DFT results

Q: What does PET-MAD-S 1.6 (machine-learned potential) give for a neutral As-on-Sn antisite in chalcopyrite CdSnAs2 (I-42d) (32-atom cell, from the pure elements)?
A: The E<sub>form</sub> is 1.09 eV.

Q: What does HSE06@PBE give for monoclinic PbSeO<sub>3</sub>(001) (P2<sub>1</sub>/m, No. 11) (thickness t = 6.4 Å)?
A: The ionisation energy is 6.96 eV.

Q: What does PET-MAD-S 1.6+D3(BJ) (machine-learned potential) give for rhombohedral ordered AlAs<sub>0.5</sub>Sb<sub>0.5</sub> (R3m, No. 160)?
A: The bulk modulus is 59 GPa.

Task: estimate the PBEsol result for tetragonal MnFe<sub>3</sub> (P4/mmm, No. 123).
Answer: average volume per atom 10.9 Å³/atom

Q: What does PBEsol give for orthorhombic ordered Hf<sub>0.8</sub>Zr<sub>0.2</sub>N(010) (Immm, No. 71) (thickness t = 4.5 Å)?
A: The work function Φ is 2.75 eV.

Q: What does vdW-DF-cx give for rhombohedral WS<sub>2</sub>?
A: The average volume per atom is 17.7 Å³/atom.
As measured, it has a volume of 17.74 Å³/atom (diffraction).

Q: What does PBE give for trigonal FeGa<sub>2</sub>F<sub>9</sub> (P-3m1, No. 164) (remark: doubtful)?
A: The electron effective mass m* is 6.83 m_0.

Task: estimate the MACE-MPA-0 (machine-learned potential) result for rhombohedral ZnSiN<sub>2</sub>(11-20) (R3m, No. 160) (thickness t = 6.2 Å).
Answer: surface energy σ 1.01 J m⁻²

Q: What does vdW-DF-cx give for monoclinic ordered CdS<sub>0.6</sub>Se<sub>0.4</sub>(010) (Cm, No. 8) (thickness t = 8.5 Å)?
A: The ionisation energy is 5.85 eV.

Task: estimate the PBE result for monoclinic Fe<sub>3</sub>NiSb<sub>3</sub>As<sub>5</sub> (Pm, No. 6).
Answer: average volume per atom 17.5 Å³/atom

Task: estimate the LDA result for spinel CdIn2O4 (Fd-3m) (remark: doubtful: it includes the strain energy of another functional's geometry).
Answer: formation enthalpy -1.74 eV/atom

Task: estimate the HSE06@PBE result for tetragonal CdZn<sub>2</sub>Te<sub>3</sub>(100) (I-4m2, No. 119) (thickness t = 6.6 Å).
Answer: calculated direct band gap 2.394 eV

Q: What does PBEsol give for the (010) surface of anduoite (RuAs<sub>2</sub>) (thickness t = 15.4 Å)?
A: The EA is 4.84 eV.

Task: estimate the rVV10 result for Cl substituting for Se (next to 3 Mo) in WMoSe4 (P-6m2) (1 in 16).
Answer: calculated max. energy gap near E<sub>F</sub> 0.556 eV and calculated HOMO-LUMO energy gap ΔE<sub>HL</sub> 0.000 eV
Measurements on Mo0.5W0.5Se2 (monolayer, P63/mmc) find an optical gap of 1.65 eV (monolayer, 12 K, photoluminescence).

Task: estimate the PBE result for rhombohedral ordered K<sub>0.8</sub>Na<sub>0.2</sub>Cl(11-20) (R-3m, No. 166) (thickness t = 4.4 Å).
Answer: surface energy σ 0.21 J m⁻²

Q: What does WC give for a substitutional nitrogen impurity at the carbon site (NC) (site 2 of 3) in 6H-SiC (P6<sub>3</sub>mc, No. 186) (1/24 substitution) (remark: doubtful)?
A: The net magnetic moment of the simulation cell (spin only) is 0.241 μ_B and the maximum atom-resolved spin moment is 0.028 μ_B.